{"compound": "AlAs5BGa3", "space_group": "R3m", "method": "PET-MAD-S 1.6 (machine-learned potential)", "cell volume per atom [A^3/atom]": 20.9}
{"compound": "AlAsGaN", "space_group": "P3m1", "method": "PET-OMAD-S (machine-learned potential)", "cell volume per atom [A^3/atom]": 16.5}
{"compound": "BGe2Mo6", "space_group": "P-31m", "method": "HSE06", "E_form [eV per atom]": 0.26}
{"compound": "S2SeZn3", "space_group": "Imm2", "method": "LDA", "cell volume per atom [A^3/atom]": 19.4}
{"compound": "CdKLiTe2", "space_group": "I-4m2", "method": "WC", "theoretical electronic band gap [eV]": 1.30}
{"compound": "As2S3SeSr", "space_group": "P1", "method": "r²SCAN", "mean nearest-neighbor distance dNN(Se) [Å]": 2.487}
{"compound": "Ti3RuPd4", "space_group": "P4/mmm", "method": "MACE-MPA-0 (machine-learned potential)", "B0 [GPa]": 158}
{"compound": "CdMg3Te4", "space_group": "P-43m", "system": "uniaxial strain ε = -1.5% along [111]", "method": "HSE06", "theoretical Eg (direct) [eV]": 2.636, "E_strain [meV per atom]": 1.214, "uniaxial stress (tension positive) [GPa]": -0.726, "experimental value": "CdMg3Te4 (alloy, F-43m): band gap 2.8 eV (film)"}